Calculated properties

| crystal | symmetry | system | expt. | theory | result |
|---|---|---|---|---|---|
| tetragonal Ir4ZnGa3 | P4/mmm | - | - | SCAN | formation energy -0.40 eV/atom |
| hexagonal Ti4AlSn | P-6m2 | - | - | SevenNet-0 (machine-learned potential) | bulk modulus 112 GPa |
| germanium-III | - | (100) biaxial strain, ε∥ = +3%, ε⊥ = 0 | unstrained Ge (diamond, Fd-3m): refractive index = 4 (300 K) | DFT-HSE06 | reflectance at 589 nm 55.19 %; refractive index at 589 nm 5.718; extinction coefficient at 589 nm 2.431; refractive index at 193 nm 1.002; extinction coefficient at 193 nm 2.562 |
| V2FeCo3 | C2 | +4.5% biaxial strain in the (001) plane, other dimensions held | - | DFT-PBEsol | magnetic moment 0.62 μB/atom |
| BaSrHfS4 | Cmmm | +1% biaxial strain in the (001) plane | - | DFT-r2SCAN | volume 27.1 Å³/atom |
| rhombohedral Ir3Au | R-3m | - | - | SCAN | density of states within about 0.2 eV of the Fermi level 0.877 states/eV per atom; mean Fermi velocity 5.435 10⁵ m/s |
| BAl3N2P2 | P3m1 | - | - | DFT-HSE06 | density of states within about 0.2 eV of the Fermi level 0.057 states/eV per atom |
| CaCrRh2 | P4/mmm | at 3 GPa | - | DFT (LDA) | magnetic moment 0.32 μB/atom |
| rhombohedral BiInTe3 | R3m | using the BiAsTe3 cell parameters | - | HSE06+D3 | theoretical band gap 0.21 eV |
| cubic NaBaCoH6 | F-43m | under +3.38% shear between [110] and [001] | - | DFT-HSE06 | theoretical band gap 4.41 eV |
| trigonal Sr3In3Ge2TaO14 | P321 | - | - | DD-RSH-CAM | theoretical smallest direct gap 6.370 eV |
| LaO2 | Fm-3m | - | - | DFT-HSE06 | density of states within about 0.2 eV of the Fermi level 1.635 states/eV per atom; mean Fermi velocity 1.992 10⁵ m/s |
| monoclinic NbW2S3Te3 | Cm | -1.2% (100) biaxial strain | - | rVV10 | density of states within about 0.2 eV of the Fermi level 0.454 states/eV per atom; energy relative to the unstrained cell 2.045 meV/atom; mean in-plane stress, positive in tension -1.122 GPa |
| cubic CsNa2As | Fm-3m | - | - | OFR2 | formation energy -0.35 eV/atom |
| In3Al2Sb3As2 | Cm | at 1.5 GPa | - | PBE0 | theoretical smallest direct gap 1.546 eV |
| tetragonal Au4Zn2Al | I4/mmm | +0.8% (001) biaxial strain | - | DFT-r2SCAN | lattice constant a 6.056 Å; lattice constant c 6.530 Å; density 13.11 g/cm³; mean distance to the nearest neighbour 2.692 Å; shortest distance from Zn to its first shell of neighbours 2.692 Å; longest distance from Zn to its first shell of neighbours 2.692 Å |
| MgCeRu2P2 | P-3m1 | - | - | DFT-r2SCAN | formation energy -0.83 eV/atom |
| monoclinic TaNb2Co2Al7 | Cm | - | - | DFT (LDA) | density of states within about 0.4 eV of the Fermi level 0.671 states/eV per atom |
| L10 iron palladium | - | - | - | PET-OMat-S (machine-learned potential) | formation energy -0.06 eV/atom |
| BaLiBi | P63/mmc | - | - | M06-2X | theoretical band gap 3.08 eV |
| trigonal HfZrPtS6 | P3m1 | using the HfTiPtS6 cell parameters | - | HSEsol | theoretical smallest direct gap 1.947 eV |
| hexagonal ordered Ti2Al0.5Ga0.5C | P-6m2 | - | - | DFT-PBEsol | theoretical band gap 0.00 eV |
| hexagonal NaCuSe | P63/mmc | - | - | SevenNet-l3i5 (machine-learned potential) | bulk modulus 41 GPa |
| ε-molybdic oxide | - | under +1.5% shear between [100] and [010] | unstrained MoO3 (orthorhombic alpha-MoO3, Pnma): band gap = 3.2 eV | EV93 | theoretical band gap 2.06 eV |
| cubic Ti3Mo5 | Im-3m | - | - | DFT-PBEsol | theoretical band gap 0.00 eV |
| tetragonal NiCuZn2Se4 | I-42m | - | - | DFT-r2SCAN | density 5.611 g/cm³; mean distance to the nearest neighbour 2.353 Å; lattice constant a 5.439 Å; lattice constant c 11.38 Å; mean distance from the Ni site to its 4 nearest neighbours 2.312 Å |
| rhombohedral ZnMoF6 | R-3 | - | - | DFT-PBEsol | reflectance at 589 nm 6.359 %; refractive index at 589 nm 1.674; refractive index at 193 nm 1.547 |
| orthorhombic BaSr2MgTe4 | Imma | - | - | DFT-HSE06 | density 4.834 g/cm³; mean distance to the nearest neighbour 3.244 Å; lattice constant a 9.354 Å; lattice constant b 9.371 Å; lattice constant c 13.28 Å |
| orthorhombic ordered GaSb0.5P0.5 | Pmc21 | - | - | evGW0@r2SCAN | theoretical smallest direct gap 1.028 eV |
| trigonal KAg3CdC6N6 | P312 | +1% (0001) biaxial strain | - | DFT-r2SCAN | theoretical smallest direct gap 2.730 eV |
| ScSn2N3 | P-3m1 | - | - | DFT-PBEsol | bulk modulus 163 GPa |
| tetragonal BaCuPS4 | I-4 | - | - | SevenNet-l3i5 (machine-learned potential) | elastic constant C44 5.86 GPa; Poisson's ratio (Hill average) 0.405; longitudinal speed of sound in a polycrystal 3.573 km/s; transverse speed of sound in a polycrystal 1.425 km/s; elastic Debye temperature 160.6 K |